DFT results

compound; space group; theory; volume [Å³ per atom]; experiment
Ru1 Te3 V1; R-3; PET-OMat-S (machine-learned potential); 23.4; -
lithium metasilicate (Li2SiO3); Cmc21; rigid-ion Morse (force field); 10.0; volume = 9.84 Å³/atom (diffraction)
A15 V3As; -; DFT (PBEsol); 12.8; -
beryllium oxide (BeO); F-43m; Tersoff (force field); 7.4; BeO (P63mc): volume = 6.90 Å³/atom (diffraction)